{"formula": "VSn2TaSe8", "sg": "P2/m", "case": "Sb substituting for Se (next to 1 Sn and 2 Ta), 1 in 16", "xc": "r2SCAN+D3(BJ)", "density of states N(E) averaged over approximately EF ± 0.4 eV [states/eV per atom]": 0.333, "highest spin magnetic moment among all atomic sites [μB]": 1.791}
{"formula": "MnFe4Ni15", "sg": "P4/mmm", "xc": "PBEsol", "density of states N(E) averaged over approximately EF ± 0.4 eV [states/eV per atom]": 0.850, "spin polarization around the Fermi energy [%]": -42.60, "GH [GPa]": 109.2, "aggregate Young's modulus Y (VRH) [GPa]": 281.2, "C11 [GPa]": 311.5, "C12 [GPa]": 175.2}
{"formula": "Au3Cu", "sg": "#221", "xc": "SG4", "volume [Å^3/atom]": 15.6, "measured": "volume = 15.76 Å³/atom (diffraction)"}
{"formula": "ordered MoS0.5SeTe0.5", "case": "nanosheet", "xc": "HISS", "calculated largest Eg near the Fermi energy [eV]": 1.909, "calculated ε(lowest unoccupied) − ε(highest occupied) [eV]": 1.909}
{"formula": "AlMg5Pt6", "sg": "#71", "case": "neutral Mg monovacancy (V_Mg) (site 1 of 3), 24-atom simulation cell", "xc": "SCAN+rVV10", "density of states N(E) averaged over approximately EF ± 0.4 eV [states/eV per atom]": 0.224}
{"formula": "Ag5Cu3", "sg": "#12", "case": "(100) slab, 13.5 Å slab", "xc": "r2SCAN+D3(BJ)-ATM", "work function [eV]": 4.27}
{"formula": "Al3Ta4", "sg": "#191", "xc": "r2SCAN+SOC", "density of states N(E) averaged over approximately EF ± 0.4 eV [states/eV per atom]": 0.689}
{"formula": "CTi4", "sg": "#166", "case": "(10-11) slab, 7.7 Å slab", "xc": "vdW-DF-cx", "density of states N(E) averaged over approximately EF ± 0.2 eV [states/eV per atom]": 1.085}